Simulation summary

an estimate of Ce³⁺'s light (PBEsol ΔSCF and a learned potential's force constants) gives CaMgW2O8 (space group No. 14) an estimated Ce³⁺ Stokes shift of 0.51 eV and an estimated FWHM of each of the two Ce³⁺ emission bands at 300 K of 294 meV.